We ran PET-OMAD-S (machine-learned potential) on Al2 As1 P1 in P21/m and found that its arithmetic mean of the Voigt and Reuss shear moduli is 33.36 GPa, its E_VRH is 85.78 GPa, its highest Gamma-point phonon wavenumber of the calculated cell is 408.8 1/cm, its enthalpy of mixing ΔH_mix from the R-3m end members AlP and AlAs is 11.81 meV per atom, its Voigt-Reuss-Hill Poisson ratio ν_VRH is 0.285 and its empirical Vickers hardness estimate is 5.038 GPa. We ran MACE-MPA-0 (machine-learned potential) on Pd2 Pt3 in R-3m and found that its arithmetic mean of the Voigt and Reuss shear moduli is 58.25 GPa, its E_VRH is 160.2 GPa, its elastic stiffness c11 is 324.0 GPa, its elastic stiffness c12 is 175.8 GPa, its elastic stiffness c13 is 153.3 GPa and its elastic stiffness c33 is 308.4 GPa. We ran PET-OMAD-S+D3(BJ) (machine-learned potential) on Ga1 In1 S1 Se1 in R3m and found that its arithmetic mean of the Voigt and Reuss shear moduli is 17.87 GPa, its E_VRH is 45.64 GPa, its elastic stiffness c11 is 88.01 GPa, its elastic stiffness c12 is 29.73 GPa, its elastic stiffness c13 is 17.25 GPa and its elastic stiffness c33 is 36.36 GPa. We ran PBEsol on spinel zinc indate and found that its arithmetic mean of the Voigt and Reuss shear moduli is 56.80 GPa, its E_VRH is 151.2 GPa, its elastic stiffness c11 is 207.5 GPa, its elastic stiffness c12 is 120.3 GPa, its elastic stiffness c44 is 67.76 GPa and its Voigt-Reuss-Hill Poisson ratio ν_VRH is 0.331. When Ag1 Hg1 I1 Te1 in Pmma is calculated with PET-OMAD-S (machine-learned potential), the arithmetic mean of the Voigt and Reuss shear moduli is 6.50 GPa and the E_VRH is 17.54 GPa. We ran MACE-MPA-0 (machine-learned potential) on N8 Si3 Zr3 in Pm and found that its arithmetic mean of the Voigt and Reuss shear moduli is 28.75 GPa, its E_VRH is 80.18 GPa, its highest Gamma-point phonon wavenumber of the calculated cell is 765.6 1/cm, its Voigt-Reuss-Hill Poisson ratio ν_VRH is 0.394, its isotropic aggregate VP is 6.400 km/s and its transverse sound velocity vt of the polycrystalline aggregate is 2.675 km/s. We ran PET-OMat-S (machine-learned potential) on Cr4 Cu1 Mg1 Se8 in F-43m and found that its arithmetic mean of the Voigt and Reuss shear moduli is 25.44 GPa, its E_VRH is 67.83 GPa, its highest Gamma-point phonon wavenumber of the calculated cell is 312.9 1/cm, its enthalpy of mixing ΔH_mix from the I41/amd end members CuCr2Se4 and MgCr2Se4 is 5.269 meV per atom, its Voigt-Reuss-Hill Poisson ratio ν_VRH is 0.333 and its isotropic aggregate VP is 4.426 km/s. We ran PET-OMat-S+D3(BJ) (machine-learned potential) on In2Ga2ScAlN6 in P1 and found that its arithmetic mean of the Voigt and Reuss shear moduli is 72.14 GPa, its E_VRH is 187.2 GPa, its highest Gamma-point phonon wavenumber of the calculated cell is 671.3 1/cm, its enthalpy of mixing ΔH_mix from the P21 end members InGaAlN3 and InGaScN3 is 13.56 meV per atom, its Voigt-Reuss-Hill Poisson ratio ν_VRH is 0.298 and its isotropic aggregate VP is 6.701 km/s. When rock-salt indium(III) nitride is calculated with r2SCAN, the arithmetic mean of the Voigt and Reuss shear moduli is 108.9 GPa, the E_VRH is 273.2 GPa, the elastic stiffness c11 is 291.4 GPa, the elastic stiffness c12 is 132.5 GPa, the elastic stiffness c44 is 134.4 GPa and the Voigt-Reuss-Hill Poisson ratio ν_VRH is 0.255. We ran PET-OMat-S (machine-learned potential) on B2 Co1 Ni3 in Fmm2 and found that its arithmetic mean of the Voigt and Reuss shear moduli is 100.9 GPa, its E_VRH is 267.6 GPa and its Voigt-Reuss-Hill Poisson ratio ν_VRH is 0.326. We ran PET-OMat-S (machine-learned potential) on Co2 Ni1 Rh1 in Pmm2 and found that its arithmetic mean of the Voigt and Reuss shear moduli is 91.48 GPa and its E_VRH is 229.3 GPa. We ran PET-MAD-S 1.6 (machine-learned potential) on Cl4 Cs3 K1 in Pm-3m and found that its arithmetic mean of the Voigt and Reuss shear moduli is 7.36 GPa, its E_VRH is 18.97 GPa, its highest Gamma-point phonon wavenumber of the calculated cell is 126.6 1/cm, its enthalpy of mixing ΔH_mix from the Fm-3m end members KCl and CsCl is 32.63 meV per atom, its Voigt-Reuss-Hill Poisson ratio ν_VRH is 0.288 and its isotropic aggregate VP is 2.883 km/s. When Ba2FeNbO6 in P4/mmm is calculated with MACE-MPA-0 (machine-learned potential) (remark: not the ground state), the arithmetic mean of the Voigt and Reuss shear moduli is 77.53 GPa, the E_VRH is 195.9 GPa, the elastic stiffness c11 is 257.3 GPa, the elastic stiffness c12 is 92.04 GPa, the elastic stiffness c13 is 92.85 GPa and the elastic stiffness c33 is 186.5 GPa. When Bi2 Ca1 Zr1 in R-3m is calculated with PET-OMAD-S (machine-learned potential), the arithmetic mean of the Voigt and Reuss shear moduli is 25.37 GPa, the E_VRH is 65.86 GPa, the elastic stiffness c11 is 85.55 GPa, the elastic stiffness c12 is 31.86 GPa, the elastic stiffness c13 is 44.88 GPa and the elastic stiffness c33 is 74.69 GPa. When C3 Ge1 in P-4m2 is calculated with GFN1-xTB (tight binding), the arithmetic mean of the Voigt and Reuss shear moduli is 201.2 GPa, the E_VRH is 490.6 GPa, the elastic stiffness c11 is 553.6 GPa, the elastic stiffness c12 is 100.7 GPa, the elastic stiffness c13 is 185.5 GPa and the elastic stiffness c33 is 583.6 GPa. We ran PBE on gallium(III) antimonide (remark: doubtful) and found that its arithmetic mean of the Voigt and Reuss shear moduli is 13.76 GPa, its E_VRH is 37.39 GPa, its elastic stiffness c11 is 65.85 GPa, its elastic stiffness c12 is 33.18 GPa, its elastic stiffness c44 is 12.27 GPa and its Voigt-Reuss-Hill Poisson ratio ν_VRH is 0.359. As measured, it has a shear modulus of 34.2 GPa (isotropic average of measured elastic constants), a Young's modulus of 88 GPa (zincblende, isotropic polycrystal average), a C11 of 88.39 GPa (298 K, ultrasonic wave velocities), a C12 of 40.26 GPa (zincblende, 298 K), a C44 of 43.16 GPa (single crystal, 298 K) and a Poisson's ratio of 0.3 (sphalerite).